Computed values

compound, symmetry, case, method, remark, result, experimental value
SnSiTe, "P4/nmm, tetragonal", "ultrathin sheet, 2L", rVV10, -, E_vac − E_F 5.1 eV, -
Ti3Pb(0001) slab, "P63/mmc, hexagonal", 7.1 Å slab, GGA-PBEsol, -, surface energy σ 1.7 J/m², -
2H-silicon carbide(11-20) slab, -, "H-passivated thin film, t = 6.2 Å", PBE+D3, -, calculated minimum vertical band gap 3.401 eV, "bulk SiC (cubic, F-43m): smallest direct gap 6.0 eV (300 K)"
ordered Sn0.25Ge0.75Sb, "P-3m1, trigonal", -, PET-OMAD-S (machine-learned potential), -, shear modulus (VRH average) 21.81 GPa; E_Hill 58.30 GPa; maximum phonon frequency at Γ (simulation cell) 154.1 cm-1, -
nickel monosilicide (NiSi), -, "thin (100)-oriented layer, ≈8-Å-thick layer", GGA-PBEsol, -, E_vac − E_F 4.9 eV, -
ordered Hf0.5Zr0.5S2, "P-1, triclinic", -, PBE+D3(BJ), -, ρ_calc 5.069 g/cm3; average nearest-neighbor distance 2.542 Å; average distance between Zr and its 6 nearest neighbours 2.557 Å, -
B20 CoGe, P213, "neutral Ge vacancy, 32-atom cell, Co-rich", LDA, doubtful: it includes the strain energy of another functional's geometry, E_f 1.8 eV, -
wurtzite aluminum nitride, -, "neutral Al self-interstitial (Al_{i}), aluminum-rich, 36 atoms/cell", PBE+D3, doubtful: it includes the strain energy of another functional's geometry, E_f 9.5 eV, -
selenium trioxide (SeO3), "C2/m, monoclinic", -, PET-OMAD-S+D3(BJ) (machine-learned potential), -, cell volume per atom 12 Å³ per atom, SeO3 (P-421c): volume 15.32 Å³/atom (diffraction)
Ga2InN3(10-10) slab, "P-3m1, trigonal", 10.7 Å slab, GGA-PBEsol, -, surface energy σ 1.7 J/m², -
Bi2InSbTe6, -, "neutral Te vacancy (VTe) (next to 2 Bi and 1 In) in a sheet, periodic cell with 20 atoms", SCAN, doubtful, electron affinity 4.7 eV, -
La2CrAlO6, "R-3, rhombohedral", "neutral La-on-Al antisite (LaAl), periodic cell with 40 atoms", GGA-PBE, -, average outward displacement of the defect's nearest neighbors 0.273 Å; maximum change in position of a host atom 0.406 Å, -
cohenite (iron carbide), -, -, GGA-PBE, -, cell volume per atom 9 Å³ per atom, "volume 9.67 Å³/atom (140 K, diffraction)"
InGa2P3, "Cmc21, orthorhombic", -, GGA-PBE, -, maximum phonon frequency at Γ (simulation cell) 356.9 cm-1; mixing energy relative to GaP and InP in the P63mc structure 7.272 meV atom⁻¹, -
ZrHfTi2O8, "P-1, triclinic", -, SCAN, doubtful: it includes the strain energy of another functional's geometry, formation energy from the elements -3.6 eV per atom, -
Al3NP2, C222, "neutral N-on-P antisite (site 1 of 3), 24-atom cell", AM05, -, calculated energy separation between the highest filled and lowest empty states 0.028 eV, -
indium phosphide (InP), -, "thin (110)-oriented layer, t ≈ 8 Å, outermost P atoms replaced with Sb", LAK, -, electron affinity 3.6 eV, -
ordered Hf0.25Ti0.75Si, "Pm, monoclinic", -, optB88-vdW, -, density of states within about 0.4 eV of the Fermi energy 0.395 states/eV per atom, -
GaAlNAs(11-20) slab, "P3m1, trigonal", 3.5 Å slab, GGA-PBEsol, -, electron affinity 3.2 eV, -
Al2NP, "R3m, rhombohedral", "neutral P-on-Al antisite (PAl) (4-fold site), periodic cell with 28 atoms", r2SCAN0, -, calculated largest E_g near the Fermi energy 0.762 eV; calculated energy separation between the highest filled and lowest empty states 0.000 eV, -
Hf3ZrO8, I-42m, -, PBE0, -, calculated largest E_g near the Fermi energy 6.869 eV; calculated energy separation between the highest filled and lowest empty states 6.869 eV, -
ZrNbN2(11-20) slab, "P-6m2, hexagonal", 4.6 Å slab, GGA-PBE, -, surface energy σ 2.3 J/m², -
GeSi5(1 0 0) slab, "Imm2, orthorhombic", "H-passivated thin film, t = 7.7 Å", HSEsol, -, electron affinity 3.3 eV, -
VHfTaSe6, "R3, rhombohedral", "ultrathin sheet, 1L nanosheet", PBE+D3(BJ), -, formation energy from the elements -0.8 eV per atom, -